At the DFT (PBE) level, a neutral O vacancy (next to 2 Nb) in Ba2AlNbO6 [P4/mmm] (30-atom cell, from the pure elements) shows a formation energy of 5.53 eV. At the DFT-LDA level, a neutral Ga-site vacancy (V_{Ga}) in hexagonal indium gallium sulfide InGaS2 [P-6m2, No. 187] (32-atom simulation cell) (remark: doubtful) shows a total magnetic moment per cell of 0.492 Bohr magnetons and a largest single-site spin moment (m_max) of 0.066 Bohr magnetons. Experimentally, BC2N (phase not stated) has a band gap of 2.0 eV. At the HSE03 level, orthorhombic BC2N [Pmm2, No. 25] shows a calculated Eg of 2.56 eV. At the r2SCAN+rVV10 level, rhombohedral SnCSi6(11-20) surface [R3m, No. 160] (thickness t = 7.5 Å) shows a DOS near EF (about ±0.2 eV) of 0.196 states/eV per atom. At the r2SCAN+rVV10 level, a neutral S vacancy in HfTiSSe3 [P3m1] (24-atom cell, from the pure elements) (remark: doubtful: it includes the strain energy of another functional's geometry) shows a formation energy of 4.41 eV. According to r2SCAN+rVV10, the (110) surface of Ge2N2O [Imm2] (11.8 Å film) has an electron affinity (EA) of 5.07 eV. Experimentally, bulk SiO2 (P42/mnm) has an optical gap of 8.75 eV (single crystal, 290 K, optical absorption threshold). At the DFT (PBE) level, beta-cristobalite silicon dioxide(110) surface [I-42d, No. 122] (thickness t = 8.8 Å) shows a calculated direct band gap of 4.163 eV. As measured, Bi2Te3 (rhombohedral tetradymite, R-3m) has a band gap of 0.14 eV (film, 10 layers, 300 K, ARPES). At the DFT (r2SCAN) level, a nanosheet of rhombohedral bismuth(III) telluride (Bi2Te3) [R-3m, No. 166] (2 layers thick) shows a calculated Eg of 0.79 eV.